HSEsol run on Zr2PdCu3In2 (P-4m2, #115), Ag-on-In substitution, 1 of 8 replaced finished: DOS within ~0.4 eV of EF = 0.247 states/eV per atom
PBEsol run on In3GaAl2AsSb5 (P1, #1) finished: calculated band gap = 0.20 eV
HSE06 run on SnGe5 (P1, #1), neutral missing Ge atom (site 9 of 10), 36-atom supercell, Ge-rich conditions (remark: doubtful: it includes the strain energy of another functional's geometry) finished: energy of formation = 1.99 eV
PBEsol run on TiNiCuAl, slab cut parallel to the (110) plane, ≈8 Å thick, Al → Pt substitution at the outermost Al sites finished: calculated band gap = 0.00 eV
r2SCAN+D3(BJ)-ATM run on Ti4GaC2S (P-6m2, #187) finished: DOS within ~0.2 eV of EF = 0.274 states/eV per atom
TASK run on RbBrF6 (R-3m, #166) finished: calculated lowest direct band-gap energy E_dir = 4.876 eV
PBEsol run on Sr8BiSb5 (I-4, #82), neutral Bi-on-Sb antisite (site 1 of 2), pure-element reservoirs, 28-atom supercell finished: energy of formation = 0.27 eV
WC run on InGeTe3 (P21/m), (010) surface, 8.5 Å film (remark: doubtful: it includes the strain energy of another functional's geometry) finished: surface energy γ = 0.38 J/m^2
HSE06 run on Zr3AlSe (Cmcm, #63) finished: volume = 21.3 Å^3/atom
TM run on Mg3Au4Sn (Im-3m, #229), Ga-on-Sn substitution, 1 of 4 replaced finished: DOS within ~0.4 eV of EF = 0.288 states/eV per atom
r²SCAN run on SrAu2Ge2 (P4/nmm, #129) finished: volume = 21.5 Å^3/atom; vs observed: SrAu2Ge2 (I4/mmm): volume 21.05 Å³/atom (diffraction)
HSE06 run on Sn2S3Te, sheet finished: electron affinity χ = 5.18 eV
TASK run on K2NaNbSe4(100) surface (I-42m, #121), d_slab = 12.0 Å finished: valence band maximum below the vacuum level = 5.91 eV
MACE-MPA-0 (machine-learned potential) run on rhombohedral β-CuCNS, Ge-on-N substitution, 1 of 13 replaced finished: energy of substitution = 3.17 eV
r²SCAN run on MgLa2Zn3Al4 (P-4m2, #115), neutral missing Zn atom (4-fold site), calculated in a cell of 30 atoms finished: DOS within ~0.4 eV of EF = 0.395 states/eV per atom
r2SCAN+SOC run on BaPd2Ge (P6_3/mmc, #194), neutral Pd-on-Ge antisite, pure-element reservoirs, 32-atom supercell (remark: doubtful: it includes the strain energy of another functional's geometry) finished: energy of formation = 0.83 eV